DFT-r2SCAN run on KNb3O8 (potassium triniobate) in Cmcm finished: cell volume per atom = 15.1 Å^3/atom; vs lab value: volume 14.91 Å³/atom (diffraction)
optB86b-vdW run on Na2O (sodium monoxide) in Fm-3m finished: cell volume per atom = 14.2 Å^3/atom; vs lab value: volume 14.25 Å³/atom (diffraction)